DFT results

We ran HSE06@PBE on the (10-10) surface of wurtzite GaAs [P63mc] (6.9 Å film) and found that its calculated direct gap Eg,dir is 1.818 eV. Measurements on bulk GaAs (zincblende, F-43m) find a band gap of 1.42 eV (300 K, spectroscopic ellipsometry). When an atomically thin sheet of β-gallium(II) sulfide (3 layers thick) is calculated with PET-MAD-S 1.6+D3(BJ) (machine-learned potential), the cleavage energy is 0.3 J/m^2. We ran rev-vdW-DF2 on ScGeBiTe4 [R3m] and found that its E_f is -0.5 eV per atom. We ran DFT (r2SCAN) on lead replacing niobium (site 5 of 5) in Nb5Ta3N8 [Pm] (dopant: Pb, 20%) and found that its average DOS within approximately ±0.4 eV of the Fermi level is 0.247 states/eV per atom. When the MnP-type rhodium germanide(001) surface (6.5 Å thick layer) is calculated with DFT-PBEsol, the average nearest-neighbour interatomic distance is 2.436 angstrom, the distance between the top and bottom atomic planes of the slab is 5.442 angstrom and the separation of the closest pair of atoms is 2.430 angstrom. We ran PBE+D3(BJ) on neutral lithium in an interstitial position in MoWS3Se [P3m1] (24-atom supercell, referenced to the pure elements) and found that its ΔEf is -0.7 eV. When AlGaInN3 [P2_1] is calculated with PBEsol+D3, the calculated direct gap Eg,dir is 1.710 eV. When silver indium selenide (AgInSe2) [P4/nmm] is calculated with DFT-PBEsol, the lowest optical-branch frequency at the BZ center (negative for an imaginary mode) is 27.22 cm^-1. When the (010) surface of PtPdGeSi [Pmc21] (12.2 Å film) is calculated with PET-MAD-S 1.6 (machine-learned potential), the surface formation energy is 1.6 J/m^2. We ran DFT-PBEsol on the neutral tantalum vacancy (site 4 of 4) in NbTa5N6 [Cm] (24-atom host supercell) (remark: doubtful) and found that its average DOS within approximately ±0.4 eV of the Fermi level is 0.238 states/eV per atom. When the zincblende cadmium telluride(110) surface [F-43m] (9.3 Å thick layer) is calculated with DFT-PBE, the EA is 3.9 eV. In the lab, CdTe (cubic, F-43m) shows an electron affinity of 4.28 eV. We ran DFT-PBEsol on iron replacing titanium (site 1 of 2) in BST50 (BaSrTi2O6) [R3m] (1-in-6 replacement) and found that its net μ_spin per cell is 2.001 μB and its largest on-site spin moment is 1.662 μB.